BiCuOSe (P4/nmm): theory against experiment

Young's modulus: calculated: LAK 64.4 GPa; rev-vdW-DF2 86.3 GPa; DFT-HSE06 97 GPa; vdW-DF3-opt2 87.5 GPa; DFT (LDA) 101 GPa; DFT-PBE 78.1 GPa; r2SCANh 94.6 GPa; B3LYP 50.9 GPa; DFT-r2SCAN 88 GPa; vdW-DF2 42.6 GPa; optB88-vdW 81.3 GPa; DFT-PBEsol 95.2 GPa; revPBE 69.1 GPa; PBE0 98 GPa | measured: 78.8 GPa (powder, 300 K); 76.5 GPa (298 K)
Lattice constant a: calculated: r2SCAN+D4 3.904 Å; rVV10 3.982 Å; AM05 3.899 Å; MS2 3.896 Å; DFT-r2SCAN 3.921 Å; PBE+D3 3.912 Å; DFT (LDA) 3.858 Å; PBE0 3.916 Å; r2SCAN+rVV10 3.902 Å; DFT-PBEsol 3.897 Å; DFT-PBE 3.955 Å; DFT-HSE06 3.916 Å; optB88-vdW 3.951 Å; LAK 3.981 Å | measured: 3.927 Å (powder XRD); 3.926 Å (ZrCuSiAs-type tetragonal, ceramic, 300 K, XRD Rietveld refinement)
Bulk modulus: calculated: PBE0 87.6 GPa; DFT-HSE06 86 GPa; revTPSS 87.6 GPa; PBE+D3 86.7 GPa; DFT-PBEsol 88.1 GPa; r2SCAN0 92.7 GPa; optB88-vdW 79.2 GPa; DFT (LDA) 95.5 GPa; vdW-DF2 59.5 GPa; DFT-r2SCAN 86 GPa; vdW-DF3-opt2 82.4 GPa; B3LYP 74 GPa; DFT-PBE 75.1 GPa; BLYP 59.8 GPa | measured: 83 GPa (powder, synchrotron XRD in diamond anvil cell)